Computed values

AgCu4In (P-6m2); MACE-MPA-0 (machine-learned potential); volume: 14.9 Å³/atom
CuCsCl2 (Cmcm); PET-MAD-S 1.6 (machine-learned potential); volume: 26.9 Å³/atom
Ta3SbN4O4 (Cm); DFT-r2SCAN; volume: 13.6 Å³/atom
clinopyroxene MgGeO3 (C2/c); rigid-ion Morse (force field); volume: 11.6 Å³/atom [measured: volume = 10.88 Å³/atom (293 K, diffraction)]
Sn (P63/mmc); DFT-PBE; volume: 36.7 Å³/atom [measured: Sn (I41/amd): volume = 27.05 Å³/atom (diffraction)]
MnCo3 (Pm-3m); PET-OMat-S (machine-learned potential); volume: 10.3 Å³/atom
21R-carborundum; non-SCC DFTB (tight binding); volume: 10.5 Å³/atom [measured: SiC (P3m1): volume = 10.34 Å³/atom (diffraction)]
GaIn5N6 (P3m1), -3% uniaxial strain along [11-20]; DFT-PBEsol; volume: 14.6 Å³/atom
Ti2PBr (P-6m2), -1% biaxial strain in the (0001) plane; DFT-PBE; volume: 16.8 Å³/atom
GdAlO3 (R-3c), +3% uniaxial strain along [1-100]; rigid-ion Morse (force field) (remark: doubtful: the cells may differ in a second way, such as a distortion that only some of them made, so their differences needn't come from the stated change); volume: 10.9 Å³/atom [measured: unstrained GdAlO3 (Pnma): volume = 10.38 Å³/atom (295 K, diffraction)]
Zr2BaSrO6 (I-42m); rigid-ion Morse (force field); volume: 14.5 Å³/atom
Sr2HfTiO6 (Amm2); SevenNet-0 (machine-learned potential); volume: 13.5 Å³/atom
GeSn5 (P3m1), -1.5% uniaxial strain along [0001]; DFT-PBEsol; volume: 32.5 Å³/atom
Ba8NBi4F (C2/m), -0.5% uniaxial strain along [001]; AM05; volume: 37.7 Å³/atom
BiPb2AsS6 (C2/m); RPBE; volume: 26.3 Å³/atom
In3Ag5Cu2 (Pm), at 3 GPa; WC; volume: 17.7 Å³/atom
rhombohedral bismuth iron oxide, +3.6% biaxial strain in the (0001) plane; MACE-MPA-0 (machine-learned potential); volume: 13.8 Å³/atom [measured: unstrained BiFeO3 (R3c): volume = 12.40 Å³/atom (10 K, diffraction)]
MoSTe (P3m1), -0.5% biaxial strain in the (0001) plane; PBE+D3(BJ); volume: 20.3 Å³/atom
Sn3TiS4Se4 (C2/m), -1.2% uniaxial strain along [001]; DFT-r2SCAN; volume: 24.5 Å³/atom
NiCoFe2 (P4mm), +1.5% uniaxial strain along [110]; PET-OMat-S (machine-learned potential); volume: 11.5 Å³/atom
tin(II) oxide (SnO) (Pmn21), -1.2% biaxial strain in the (010) plane; rVV10; volume: 19.4 Å³/atom [measured: unstrained SnO (P4/nmm): volume = 17.48 Å³/atom (diffraction)]
cubic LaAlO3 (Pm-3m), +1.5% biaxial strain in the (111) plane; DFT-PBEsol; volume: 11.1 Å³/atom [measured: unstrained LaAlO3 (Pm-3m): volume = 11.11 Å³/atom (diffraction)]
HgCd2Te3 (P3m1); DFT-r2SCAN; volume: 35.4 Å³/atom
NbTaCN (Cm); PET-OMAD-S (machine-learned potential); volume: 11.0 Å³/atom